{"formula": "Hf2MoO6", "sg": "No. 12", "case": "vanadium on the Hf site, 12.5% V substitution", "xc": "DFT-HSE06", "calculated largest Eg near the Fermi energy [eV]": 1.345, "calculated energy gap between occupied and unoccupied states [eV]": 1.345, "net spin magnetisation per cell [μB]": 9, "max. atomic spin moment ms [μB]": 1.706}
{"formula": "Mn2VPO7", "sg": "Cm", "xc": "DFT-PBEsol", "calculated largest Eg near the Fermi energy [eV]": 0.467, "calculated energy gap between occupied and unoccupied states [eV]": 0.467}
{"formula": "Mg2CdZn3O6", "sg": "No. 6", "xc": "DFT (LDA)", "calculated largest Eg near the Fermi energy [eV]": 0.968, "calculated energy gap between occupied and unoccupied states [eV]": 0.968}
{"formula": "Pb7Se2Te5", "sg": "No. 2", "case": "Sn on the Pb site (site 1 of 4), 1/14 substitution", "xc": "DFT-HSE06", "calculated largest Eg near the Fermi energy [eV]": 0.880, "calculated energy gap between occupied and unoccupied states [eV]": 0.880}
{"formula": "gallium phosphide", "case": "W on the Ga site, 1/16 substitution", "xc": "DD-PBE0", "calculated largest Eg near the Fermi energy [eV]": 0.578, "calculated energy gap between occupied and unoccupied states [eV]": 0.000, "net spin magnetisation per cell [μB]": 1, "max. atomic spin moment ms [μB]": 0.552, "lab value": "undoped GaP (F-43m): band gap = 2.24 eV (300 K)"}
{"formula": "CdZnSeTe", "sg": "No. 1", "case": "neutral Zn vacancy (site 1 of 4), supercell of 32 atoms", "xc": "DFT-HSE06", "calculated largest Eg near the Fermi energy [eV]": 1.330, "calculated energy gap between occupied and unoccupied states [eV]": 0.000}
{"formula": "Cu2InAlO4", "sg": "No. 51", "case": "Mg on the Cu site (site 1 of 2), 1/8 substitution", "xc": "DFT-HSE06", "remark": "doubtful: a missing or small moment may come from starting with too little spin, or none", "calculated largest Eg near the Fermi energy [eV]": 1.696, "calculated energy gap between occupied and unoccupied states [eV]": 0.000}
{"formula": "Ba2PbB6O12", "sg": "No. 148", "xc": "DFT-HSE06", "calculated largest Eg near the Fermi energy [eV]": 5.373, "calculated energy gap between occupied and unoccupied states [eV]": 5.373}
{"formula": "BiInTe3", "sg": "P-1", "case": "neutral Bi vacancy, 30-atom cell", "xc": "HSE06+D3(BJ)", "calculated largest Eg near the Fermi energy [eV]": 0.982, "calculated energy gap between occupied and unoccupied states [eV]": 0.000}
{"formula": "SrBiAsO5", "sg": "No. 2", "xc": "r2SCAN+D3(BJ)", "calculated largest Eg near the Fermi energy [eV]": 3.864, "calculated energy gap between occupied and unoccupied states [eV]": 3.864}
{"formula": "CuMoO4", "sg": "Cmcm", "xc": "HISS", "remark": "doubtful", "calculated largest Eg near the Fermi energy [eV]": 4.432}
{"formula": "Pb5S2SeTe2", "sg": "No. 44", "xc": "DFT-HSE06", "calculated largest Eg near the Fermi energy [eV]": 0.785, "calculated energy gap between occupied and unoccupied states [eV]": 0.785}
{"formula": "indium monosulfide", "sg": "No. 58", "case": "Sb on the In site, 1/16 substitution", "xc": "DFT-HSE06", "calculated largest Eg near the Fermi energy [eV]": 0.784, "calculated energy gap between occupied and unoccupied states [eV]": 0.784, "lab value": "undoped InS (β, orthorhombic, Pnnm): band gap = 2.07 eV (indirect)"}
{"formula": "Ga4PAs2Sb", "sg": "No. 111", "case": "N on the As site, 1/8 substitution", "xc": "DD-r2SCANH", "calculated largest Eg near the Fermi energy [eV]": 0.491, "calculated energy gap between occupied and unoccupied states [eV]": 0.491}
{"formula": "GeS", "sg": "P21/m", "xc": "DFT-HSE06", "calculated largest Eg near the Fermi energy [eV]": 0.900, "calculated energy gap between occupied and unoccupied states [eV]": 0.900, "lab value": "GeS (phase not stated): band gap = 1.65 eV (direct)"}
{"formula": "wurtzite beryllium oxide", "sg": "No. 186", "xc": "DFT-HSE06", "calculated largest Eg near the Fermi energy [eV]": 9.586, "calculated energy gap between occupied and unoccupied states [eV]": 9.586, "lab value": "band gap = 10.6 eV (wurtzite)"}
{"formula": "CsYbCl3", "sg": "No. 166", "xc": "DFT-HSE06", "calculated largest Eg near the Fermi energy [eV]": 3.058, "calculated energy gap between occupied and unoccupied states [eV]": 3.058}
{"formula": "Li2H6PtO6", "sg": "No. 147", "case": "Cd on the Li site, 1/6 substitution", "xc": "DD-r2SCANH", "calculated largest Eg near the Fermi energy [eV]": 3.509, "calculated energy gap between occupied and unoccupied states [eV]": 0.000, "net spin magnetisation per cell [μB]": 0.968, "max. atomic spin moment ms [μB]": 0.224}
{"formula": "Mg2Cd2Se3Te", "sg": "Cm", "case": "neutral Se vacancy (next to 3 Cd and 1 Mg), 32-atom cell", "xc": "DFT-r2SCAN", "calculated largest Eg near the Fermi energy [eV]": 1.692, "calculated energy gap between occupied and unoccupied states [eV]": 1.692}
{"formula": "MgAl2Se4", "case": "Cd on the Al site in a sheet, 1/8 substitution", "xc": "DFT-HSE06", "calculated largest Eg near the Fermi energy [eV]": 2.041, "calculated energy gap between occupied and unoccupied states [eV]": 0.000}
{"formula": "K2NaCrF6", "sg": "No. 225", "xc": "DFT-r2SCAN", "calculated largest Eg near the Fermi energy [eV]": 3.623, "calculated energy gap between occupied and unoccupied states [eV]": 3.623}
{"formula": "Sn2TiO4", "sg": "No. 135", "case": "H on the O site (next to 1 Sn and 2 Ti), 1/16 substitution", "xc": "ωB97X", "remark": "doubtful", "calculated largest Eg near the Fermi energy [eV]": 6.550, "lab value": "undoped Sn2TiO4 (P42/mbc): band gap = 1.5 eV (powder, surface photovoltage spectroscopy)"}
{"formula": "zinc aluminum selenide", "sg": "No. 111", "case": "neutral Al vacancy, supercell of 56 atoms", "xc": "DFT-HSE06", "remark": "doubtful", "calculated largest Eg near the Fermi energy [eV]": 1.448, "lab value": "undoped ZnAl2Se4 (I-4): band gap = 3.52 eV (13 K, optical energy gap)"}
{"formula": "MgTiTa2O8", "sg": "No. 5", "case": "neutral O vacancy (next to 1 Ta and 1 Ti), supercell of 24 atoms", "xc": "DFT-HSE06", "calculated largest Eg near the Fermi energy [eV]": 2.890, "calculated energy gap between occupied and unoccupied states [eV]": 1.295}